Simulation summary

- Fr2CdTe2 (Ibam): DD-PBE0 calculated band gap E$_g$ 2.8 eV
- Sc$_2$Sn (I4/mmm, no. 139): HSE06 calculated band gap E$_g$ 0.0 eV
- LiGaTe$_2$ (P$\bar{4}$m2, no. 115): HSE06 calculated band gap E$_g$ 1.5 eV [experiment: LiGaTe2 (I-42d): band gap 2.41 eV]
- GaAl2N3 (I-4m2), -3% uniaxial strain along [001]: PBE0 calculated band gap E$_g$ 5.2 eV [experiment: GaAl2N3 (alloy, P63mc): band gap 4.87 eV (film, optical transmittance and reflectance)]